First-principles data

As measured, SiO2 (P42/mnm) has a highest zone-centre phonon of 966.2 cm⁻¹ (Raman). Calculations on beta-quartz silica with DFT-PBEsol (remark: without LO-TO splitting) yield a highest phonon wavenumber at q = 0 (without LO–TO splitting) of 1175 cm^-1. Calculations on Ru3NiSi4 (Pm) (-1.2% biaxial strain in the (100) plane) with PET-OMat-S (machine-learned potential) yield a cell volume per atom of 13.1 A^3/atom. With MS2, we obtain for a sheet of CrPSe4 (+6% biaxial strain in its plane) a maximum atom-resolved spin moment of 2.710 μB. With DFT-PBEsol, we obtain for a nanosheet of ordered Bi₂S₁.₅Te₁.₅ (+1% in-plane uniaxial strain perpendicular to the shortest lattice vector) a calculated band gap Eg of 0.93 eV. With RPBE, we obtain for InAu₄Sb (F-43m, cubic) (at 6 gigapascals) a cell volume per atom of 20.6 A^3/atom. Calculations on a nanosheet of CoCl₂ (cobalt chloride) (+2% in-plane uniaxial strain perpendicular to the shortest lattice vector) with DFT-PBE yield a maximum atom-resolved spin moment of 2.468 μB, a strain energy of 1.065 meV/atom and a uniaxial membrane stress (negative in compression) of 0.625 N/m. Calculations on Ga2AlBi3 (I-4m2) with DFT-PBEsol yield an a-axis lattice constant of 4.485 Å, a lattice constant c of 18.99 Å, a density of 6.898 g/cm³ and an average nearest-neighbor distance of 2.743 Å. With PET-MAD-S 1.6 (machine-learned potential), we obtain for Sn₂Cd₂Ti₂Zr (Fmmm, orthorhombic) a cell volume per atom of 20.3 A^3/atom. Calculations on CuCo (R-3m, rhombohedral) with MACE-MPA-0 (machine-learned potential) yield a B0 of 175 GPa. Calculations on GaSb (gallium antimonide) (at 4 gigapascals) with PBE+D3(BJ) yield a cell volume per atom of 27.2 A^3/atom. Calculations on Bi₃Ca₂Ba₃ (P-4m2, tetragonal) with PBE+D3(BJ) yield an enthalpy of formation of -0.64 eV atom⁻¹. With rSCAN, we obtain for GaGe (F-43m) (on the lattice of SnGe) a density of electronic states g(E) within roughly 0.2 eV on either side of the Fermi level of 0.709 states/eV per atom and a mean Fermi velocity ⟨vF⟩ of 6.404 10⁵ m/s.